First-principles data

hcp Al (space group P63/mmc) (-0.8% uniaxial strain along [0001]) was studied in HSE06, where its V/N equals 16.3 A^3/atom. In the lab, unstrained Al (Fm-3m) shows a volume of 16.60 Å³/atom (diffraction). the yttrium gallium aluminum nitride YGaAl$_2$N$_4$ (space group #25) (under uniaxial strain of +3.6% in the [010] direction, other dimensions fixed) was studied in r2SCAN+D3(BJ)-ATM, where its lowest optical phonon frequency at Γ (imaginary shown as negative) equals 132.2 cm⁻¹, its orientationally averaged electronic relative permittivity ε$_r$,∞ equals 5.468 and its directionally averaged long-wavelength refractive index equals 2.338. Within mBEEF, Mo2CSi (space group P63/mmc) is found to have a ΔH$_f$ of -0.03 eV atom⁻¹. Within HSE06, the magnesium lithium tin telluride MgLi$_2$SnTe$_4$ (space group #82) is found to have a V/N of 32.9 A^3/atom. Ag ((111) in-plane biaxial strain of -1.5%) was studied in HSEsol, where its mean density of states in a window of roughly ±0.2 eV centred on E$_F$ equals 0.229 states/eV per atom and its average Fermi velocity equals 16.31 10⁵ m/s. InGa$_2$Al$_3$As$_4$Sb$_2$ (space group #8) was studied in r2SCAN (remark: without LO-TO splitting), where its highest optical phonon frequency at Γ equals 357 cm⁻¹. the sodium yttrium indium iodide NaYIn$_2$I$_6$ (space group #146) was studied in SevenNet-0 (machine-learned potential), where its ΔH$_f$ equals -1.15 eV atom⁻¹. Within r2SCAN, La$_2$Sr$_2$S$_3$OCl$_2$ (space group #6) is found to have a Debye temperature Θ$_D$ from the average sound velocity of 147.7 K. Within MS2, CoAuIn3 (space group P3m1) (at 6 GPa) is found to have a V/N of 18.2 A^3/atom. the aluminum bismuth oxide AlBiO$_4$ (space group #65) was studied in PBEsol, where its V/N equals 11.3 A^3/atom. TiFeCoSi (space group F-43m) (on the lattice of CrFeCoSi) was studied in MACE-MPA-0 (machine-learned potential) (remark: without LO-TO splitting), where its highest optical phonon frequency at Γ equals 385 cm⁻¹. Within PBEsol, MgCdZnTeSe2 (space group C2) is found to have a K$_0$ of 49 GPa. Within PBEsol, In$_3$Ga$_2$P$_4$Sb (space group #160) ((0001) in-plane biaxial strain of +0.8%) (remark: without LO-TO splitting) is found to have a highest optical phonon frequency at Γ of 349 cm⁻¹. Ti2AgB2 (space group Cmmm) was studied in r2SCAN, where its ΔH$_f$ equals -0.61 eV atom⁻¹. HfSnSSe$_3$ (space group #8) was studied in rVV10 (remark: doubtful: it relaxed to a cell whose proportions differ from the given one's by over 8%), where its ΔH$_f$ equals -0.88 eV atom⁻¹. Within r2SCAN, the strontium lanthanum zirconium oxide SrLa$_2$ZrO$_6$ (space group #148) is found to have a lowest optical phonon frequency at Γ (imaginary shown as negative) of 110.0 cm⁻¹, an orientationally averaged electronic relative permittivity ε$_r$,∞ of 4.141, a directionally averaged long-wavelength refractive index of 2.035 and a birefringence Δn (n$_e$ − n$_o$) of -0.041.